bixbyite-type Fe2O3 | r²SCAN+U | volume 10.4 Å^3/atom; vs measured: Fe2O3 (R-3c): volume 10.06 Å³/atom (diffraction)
L12 La3In | r²SCAN | D_calc 6.73 g/cm3 | E_hull (compound itself excluded from the hull) 6 meV per atom | E_coh 3.93 eV per atom | electronic DOS g(EF) 1.19 per eV per atom
Ca4TbO(BO3)3 (space group Cm) | r²SCAN (remark: 4f moments left out) | net magnetic moment μ 0.00 μB/atom
jeppeite (K2Ti6O13) (space group C2/m) | r²SCAN | net magnetic moment μ 0.00 μB/atom
TiCo2B4(001) (space group Immm), no spin | r²SCAN | work function 5.06 eV
Ba2P2S6 (space group P21/c), neutral Ba vacancy | r²SCAN | vacancy-induced Δμ_tot 0.00 Bohr magnetons
matlockite-type BaBrF (space group P4/nmm) | HSE | theoretical band-gap energy 6.09 eV; vs measured: optical gap 7.6 eV (excitation spectrum threshold)
SrMg4Ag (space group Pmma) | r²SCAN | D_calc 3.11 g/cm3 | E_hull (compound itself excluded from the hull) 17 meV per atom | E_coh 2.05 eV per atom | electronic DOS g(EF) 0.48 per eV per atom
SiSe (space group Pmna) | HSE | theoretical band-gap energy 1.13 eV
La4N3F (space group R-3m) | r²SCAN | D_calc 6.94 g/cm3 | E_hull (compound itself excluded from the hull) 32 meV per atom | E_coh 5.80 eV per atom | electronic DOS g(EF) 0.31 per eV per atom
Ho3ScO6(21-34) (space group R-3) | HSE06, as a correction to r²SCAN (remark: 4f levels left out) | electron affinity (EA) from the HSE06 hybrid functional 0.23 eV | ionization energy (HSE06) 6.32 eV
WC-type NbN | r²SCAN | G 226 GPa | modulus of elasticity 553 GPa; vs measured: NbN (hexagonal epsilon, P63/mmc): shear modulus 201 GPa (ceramic, 300 K, ultrasonic measurements); NbN (hexagonal): Young's modulus 480 GPa
AgPd3S4 (space group Pm-3n) | HSE | theoretical band-gap energy 0.00 eV
PuMnGe (space group Pmn21) | r²SCAN | D_calc 10.22 g/cm3 | E_hull (compound itself excluded from the hull) -40 meV per atom | E_coh 4.00 eV per atom | electronic DOS g(EF) 0.55 per eV per atom
RbK2SmV2O8 (space group P-3m1), (0001) surface | r²SCAN | surface energy γ 0.40 J/m2
Sr3LaV3O10 (space group P4/mmm) | r²SCAN | D_calc 5.71 g/cm3 | E_hull (compound itself excluded from the hull) 16 meV per atom | E_coh 6.16 eV per atom | electronic DOS g(EF) 0.26 per eV per atom
Ca2Zn2As3 (space group C2/m) | r²SCAN | volume 21.7 Å^3/atom
FeCo4Ni4 (space group I4/mmm) | r²SCAN | D_calc 9.04 g/cm3 | E_hull (compound itself excluded from the hull) 53 meV per atom | E_coh 4.70 eV per atom | electronic DOS g(EF) 0.99 per eV per atom
K2HgSnTe4 (space group I-42m) | r²SCAN+rVV10 | volume 34.0 Å^3/atom
Pt2In3 (space group P-3m1) | r²SCAN+rVV10 | D_calc 12.29 g/cm3 | E_hull (compound itself excluded from the hull) 0 meV per atom | E_coh 4.63 eV per atom | electronic DOS g(EF) 0.21 per eV per atom
HfZrRu2 (space group Fm-3m), (100) surface | r²SCAN | surface energy γ 2.55 J/m2
Ga2SiS (space group I-42d) | r²SCAN | G 41 GPa | modulus of elasticity 102 GPa
Sc2(CN2)3 (space group R-3c) | HISS | theoretical HISS band gap 5.34 eV | offset of the lowest direct gap above the band gap calculated with HISS 0.05 eV
ZrTi7N8 (space group Fm-3m), dilute Te impurity | r²SCAN | N-site substitutional solution enthalpy of Te 5.81 eV | E_sol(Te_N) at the solubility limit 6.97 eV | change in supercell volume on replacing one nitrogen atom with tellurium 22.4 Å³
B3 BeSe | r²SCAN | net magnetic moment μ 0.00 μB/atom
W2O3I4 (space group C2/m) | r²SCAN+D4 | D_calc 6.55 g/cm3 | E_hull (compound itself excluded from the hull) 11 meV per atom | electronic DOS g(EF) 0.29 per eV per atom
AgInAl4Se8 (space group F-43m) | r²SCAN | G 25 GPa | modulus of elasticity 67 GPa
Sc2TiPt3 (space group Immm) | r²SCAN | volume 17.6 Å^3/atom
orthorhombic SiSe2, Br_Se | the study of a defect (r²SCAN+rVV10, against HSE06's band edges) | ΔHf of the defect at EF = E_VBM + Eg/2 in its most favorable growth limit 1.41 eV
MgAuZn2 (space group P63mc) | GGA-PBEsol | net magnetic moment μ 0.00 μB/atom
Hf3Zr2N4 (space group C2/m), dilute W impurity | r²SCAN | dissolution energy of tungsten 2.40 eV | heat of solution of tungsten at its solubility limit 2.55 eV | volume change per W solute atom -5.3 Å³
BaSb2O6 (space group P-31m) | r²SCAN | net magnetic moment μ 0.00 μB/atom